Calculated properties

Formula  Space group  Case  experiment  Theory  Remark  Result
ordered W₀.₇₅Mo₀.₂₅S₂  No. 44  biaxially strained by +2% in the (010) plane, cell otherwise fixed  -  PBE+D3(BJ)  -  mean distance to the nearest neighbour 2.418 Å; shortest distance from Mo to its first shell of neighbours 2.416 Å; longest distance from Mo to its first shell of neighbours 2.423 Å
NaAlSSe  R3m  -  -  PET-MAD-S 1.6 (machine-learned potential)  without LO-TO splitting  top optical phonon 607 cm-1
Ni4Pt2Si3  Amm2  -0.5% uniaxial strain along [010]  -  PBE  -  longest distance from Pt to its first shell of neighbours 2.430 Å; mean transverse strain 0.227 %
Mg3P2  P-3m1  -  -  r2SCAN  -  hole mass (harmonic mean over directions) 0.334 m_e
Fe₄N  No. 221  -  saturation moment per atom = 1.772 μB (powder, magnetization)  PBE  -  net moment 1.9 μB/atom
ordered Cd₂In₀.₅Ga₀.₅O₃  No. 10  -  -  PBEsol  -  mean distance to the nearest neighbour 2.203 Å; mean distance from the In site to its 2 nearest neighbours 2.232 Å
AgLiS  No. 63  -  -  LDA  -  lattice constant a 4.507 Å; lattice constant b 6.407 Å; density 4.751 g/cm³; mean distance to the nearest neighbour 2.369 Å; shortest distance from Li to its first shell of neighbours 2.392 Å; longest distance from Li to its first shell of neighbours 2.402 Å
Ti₂W₂AlC₃  No. 156  uniaxial ε_[0001] = +2%, ε_⊥ = 0  -  r2SCAN  -  density of states within about 0.4 eV of the Fermi level 0.287 states/eV per atom; energy relative to the unstrained cell 5.281 meV/atom; uniaxial stress, positive in tension 7.176 GPa
Cu  Fm-3m  -  volume = 11.50 Å³/atom (diffraction)  LDA  -  volume 11 Å³/atom
WC-type MoP  -  -3% strain applied along the [112̄0] axis  -  MACE-MPA-0 (machine-learned potential)  -  energy relative to the unstrained cell 13.91 meV/atom; uniaxial stress, positive in tension -10.32 GPa
W3SnC  Pm-3m  on the lattice of Mn3SnC  -  PBEsol  -  mean distance to the nearest neighbour 2.080 Å; mean distance from the W site to its 2 nearest neighbours 1.921 Å
Au₄NF  No. 215  5 GPa  -  PW91  without LO-TO splitting  top optical phonon 672 cm-1
MnFePt₆  No. 123  -  -  PET-OMat-S (machine-learned potential)  without LO-TO splitting  top optical phonon 200 cm-1
ordered Sn₀.₅Si₀.₂₅Ge₀.₂₅O₂  No. 47  -  -  rigid-ion Morse (force field)  -  transverse speed of sound in a polycrystal 4.490 km/s; elastic Debye temperature 681.5 K
CoNiGeSi  No. 25  under biaxial strain of -1.2% in the (010) plane  -  PBEsol  -  lattice constant a 2.933 Å; lattice constant b 3.398 Å; lattice constant c 4.696 Å; density 7.747 g/cm³; mean distance to the nearest neighbour 2.324 Å; shortest distance from Ni to its first shell of neighbours 2.347 Å
ZnSe  No. 194  -  -  r²SCAN+rVV10  doubtful: it includes the strain energy of another functional's geometry  energy relative to the zinc blende structure 304.2 meV/atom
MgCdZn2O4  Pm  -  -  PBE+D3  doubtful: it includes the strain energy of another functional's geometry  energy of formation -1.6 eV/atom
ordered Sn₀.₃₇₅Ge₀.₆₂₅S₀.₃₇₅Se₀.₆₂₅  -  two-dimensional crystal  -  HSEsol  -  computed smallest direct gap 1.621 eV
Nb₂CN  No. 123  -  -  PET-OMAD-S (machine-learned potential)  -  energy relative to the P4/nmm order 5.093 meV/atom
Ag4Br3Cl  Pm-3m  -  -  PBE  -  computed smallest direct gap 2.587 eV
Cs₂ZnSeSO₆  No. 166  R3̄m-ordered, unlike-pair fraction 0%  -  MACE-MPA-0 (machine-learned potential)  -  energy relative to the R3m order 2.595 meV/atom
ordered Mg₀.₅Cd₀.₅S  No. 166  under biaxial strain of +0.75% in the (0001) plane  -  PBE  -  static permittivity 27
As₂GaAl₂N₅  No. 160  -  -  PBEsol  -  density of states within about 0.2 eV of the Fermi level 0.363 states/eV per atom
Mn₃Fe₉O₁₆  No. 25  -  -  PBE+U  -  lattice constant a 6.104 Å; lattice constant b 6.109 Å; lattice constant c 8.642 Å
WSe₂  -  two-dimensional crystal, isotropic in-plane strain of +2%  -  PBE  -  ionization energy 5.2 eV
wurtzite InSb  -  -  InSb (F-43m): Poisson's ratio = 0.298 (isotropic average of measured elastic constants), longitudinal speed of sound = 3.8 km/s, transverse speed of sound = 1.91 km/s (293 K); InSb (zincblende, F-43m): hardness = 230 kgf/mm², or 2.26 GPa, Debye temperature = 200 K (0 K)  PET-MAD-S 1.6 (machine-learned potential)  -  elastic constant C44 16.47 GPa; Poisson's ratio (Hill average) 0.298; Vickers hardness (empirical estimate) 3.078 GPa; longitudinal speed of sound in a polycrystal 3.551 km/s; transverse speed of sound in a polycrystal 1.905 km/s; elastic Debye temperature 193.7 K
TiNb2MoN4  P2/m  -  -  WC  -  energy of formation -1.4 eV/atom
TmCo₉Si₄  No. 140  -  -  PBE  -  energy of formation -0.5 eV/atom
AgThCuS3  Cmcm  on the lattice of KThCuS3  -  PBEsol  doubtful  hole mass (harmonic mean over directions) 1.538 m_e
ordered Ga₀.₈Al₀.₂N  No. 82  -  Ga0.8Al0.2N (alloy, P63mc): band gap = 3.81 eV (film, photoluminescence peak)  mBJ  -  computed smallest direct gap 3.340 eV
In₂GaNSb₂  No. 156  -  -  PBE  -  density 5.715 g/cm³; mean distance to the nearest neighbour 2.448 Å; lattice constant a 4.195 Å; lattice constant c 10.62 Å; mean distance from the N site to its 4 nearest neighbours 2.393 Å
Ba3HfZr2O9  Cmmm  -3% biaxial strain in the (001) plane  -  PET-OMAD-S (machine-learned potential)  -  volume 14 Å³/atom